We ran RPBE on the (010) face of AuGa (Pnma, orthorhombic) (3.7 Å thick film) and found that its work function is 4.42 eV.

When the (11-20) face of delafossite PdCoO2 (R-3m, rhombohedral) (7.0 Å thick film) is calculated with PBE, the work function is 4.48 eV. When PdCoO2 (R-3m) is measured, the work function is 7.8 eV (single crystal, (0001) face, scanning tunnelling microscopy).

When the (11-20) face of PbSiC2 (R3m, rhombohedral) (8.5 Å thick film) is calculated with PBE+D3, the work function is 4.43 eV.

We ran PBEsol on the (110) face of CuAu-type MgIn (13.9 Å thick film) and found that its work function is 3.97 eV.

When the (100) surface of Si5C2Ge3 (Imm2) (5.2 Å film) is calculated with LDA, the work function is 4.82 eV.

When a thin film exposing the (11-20) face of Bi (approx. thickness 12 Å, In instead of the outermost Bi) is calculated with PBE, the work function is 3.75 eV.

When a thin film exposing the (110) face of TiO2 (approx. thickness 12 Å, S instead of the outermost O) is calculated with PBEsol, the work function is 4.99 eV.

When the (111) surface of Fe3Ge (Pm-3m) (4.1 Å film) is calculated with PBEsol, the work function is 4.83 eV.